Calculated properties

Formula & Symmetry & System & Theory & Result & measured \\
\hline
Ag2Se & Cmcm & (100) surface, 9.0 Å film & DFT (LDA) & calculated VBM–CBM gap 0.69 eV & bulk Ag2Se (P212121): band gap = 0.2 eV (polycrystal) \\
MoWReS5Se & - & sheet & DFT (PBEsol) & avg. NN distance r$_{NN}$ 2.397 Å; height difference Δz between the highest and lowest atoms 3.342 Å; cell parameter a 3.148 Å; unit-cell parameter b 16.30 Å; Mo–neighbour distance averaged over the 6 closest atoms 2.395 Å; W–neighbour distance averaged over the 6 closest atoms 2.421 Å & - \\